Computed values

r2SCAN gives a (100)-oriented slab of Tl2HSBr (~12 Å thick, indexed on the ordered crystal's axes, outermost Tl replaced by Cs) an ionization potential of 4.32 eV.
HSE06 gives a (100)-oriented surface of SrAu2SnS4 (I222) (9.7 Å thick film) an ionization potential of 6.18 eV.
HSE12s gives a (110)-oriented surface of Cu2ZnGeS2Se2 (Pmn21) (10.0 Å thick film) an ionization potential of 5.80 eV.
rVV10 predicts that a 2D sheet of ZrS2 (R-3m) (thickness of 2 layers) has an ionization potential of 6.58 eV. When ZrS2 (P-3m1) is measured, the ionisation energy is 6.9 eV (single crystal, (001) face, photoemission threshold).
TM gives a (100)-oriented surface of Rb2SrSn2Se4 (C2/m) (7.9 Å thick film) an ionization potential of 4.66 eV.
LDA predicts that a (100)-oriented surface of Y2Sc2AlN5 (C2/m) (18.8 Å thick film) has an ionization potential of 3.15 eV.
r2SCAN+D3(BJ) predicts that the (010) surface of MgLa2ZrO6 (P21/c) (5.8 Å film) has an ionization potential of 5.37 eV.
vdW-DF2 gives a (010)-oriented surface of CuCd2InSe4 (Cm) (10.5 Å thick film) an ionization potential of 5.27 eV.
BEEF-vdW gives a (010)-oriented surface of ordered In0.2Ga0.8As (Cm) (6.1 Å thick film) an ionization potential of 5.24 eV.
PBEsol predicts that a (11-20)-oriented surface of MgPbSSe (P-6m2) (10.0 Å thick film) has an ionization potential of 5.07 eV.
LDA gives a (110)-oriented surface of ordered CdS0.5Se0.5 (I41/amd) (7.8 Å thick film) an ionization potential of 5.27 eV.
r2SCAN predicts that a (100)-oriented surface of In4GaP2As3 (C2) (14.0 Å thick film) has an ionization potential of 4.67 eV.
r2SCAN gives the (001) surface of CaBi2O4 (C2/m) (6.1 Å film) an ionization potential of 5.72 eV.
rVV10 predicts that the (010) surface of Li2S (Pnma) (9.4 Å film) has an ionization potential of 5.17 eV.
TASK predicts that a (110)-oriented surface of ordered HgSe0.5Te0.5 (Pmn21) (12.0 Å thick film) has an ionization potential of 5.59 eV.
PBEsol gives the (10-10) surface of Be3N2 (P63/mmc) (9.8 Å film) an ionization potential of 5.08 eV.
MS-PBEl predicts that the (010) surface of LiSnBr3 (P21/m) (6.5 Å film) has an ionization potential of 5.89 eV.
optB88-vdW gives a (010)-oriented surface of Ba2CaF6 (Immm) (11.9 Å thick film) an ionization potential of 6.70 eV.
PBEsol predicts that a (100)-oriented surface of Li2TlMnBr6 (P-1) (15.6 Å thick film) (remark: doubtful: the cells may differ in a second way, such as a distortion that only some of them made, so their differences needn't come from the stated change) has an ionization potential of 6.00 eV.
HSEsol gives the (11-20) surface of In2Ga3AsSb4 (R3m) (6.6 Å film) an ionization potential of 5.06 eV.
LDA predicts that a (001)-oriented surface of CrSbS3 (Pnma) (18.8 Å thick film) has an ionization potential of 4.87 eV.
r2SCAN predicts that Sn at the Bi position (Sn_{Bi}) in a sheet of BiSb3S3Te3 (on 1 of 4 sublattice sites) (remark: doubtful: this method may have relaxed the cell to another structure than the given one) has an ionization potential of 5.23 eV.
PBEsol predicts that a (001)-oriented surface of Cs2PaF7 (C2/c) (13.9 Å thick film) has an ionization potential of 7.80 eV.
SG4 gives a (100)-oriented surface of BaInP (Pnma) (3.8 Å thick film) an ionization potential of 3.02 eV.